First-principles data

Formula; Symmetry; System; experimental value; Functional; Remark; Volume per atom [Å³ per atom]
ordered NiSi0.25Ge0.75; Pm; -1% strain applied along the [010] axis; -; r2SCAN meta-GGA; -; 12.9
AlGaLi2O4; C2/m; +1.5% (010) biaxial strain; -; PET-OMAD-S+D3(BJ) (machine-learned potential); -; 8.4
Zn5Ni5CaSr; Cmm2; +1.5% strain applied along the [100] axis; -; GGA-PBE; -; 16.1
α-ZnCl2; -; -; ZnCl2 (P21/c): volume 25.10 Å³/atom (diffraction); GGA-PBE; doubtful; 28.6
AlGa2InP4; P-4m2; -; -; PBEsol+D3(BJ); -; 21.2
NbTaO5; Pmc21; -1.5% (010) biaxial strain; -; GGA-PBE; -; 17.4
zincblende WC; -; -; WC (P-6m2): volume 10.38 Å³/atom (diffraction); GGA-PBE; -; 12.9
Cu3Ni; Cmme; -; -; vdW-DF; -; 12.3
GeSi2O6; C222; -1% strain applied along the [001] axis; -; PET-OMat-S (machine-learned potential); -; 14.9
CuRu; P4/mmm; -; -; GGA-PBE; -; 13.1
elpasolite Cs2NaYF6; Fm-3m; -; -; PET-OMat-S (machine-learned potential); -; 19.4
ZnHgSSe; P3m1; -0.8% (0001) biaxial strain; -; GGA-PBEsol; -; 23.6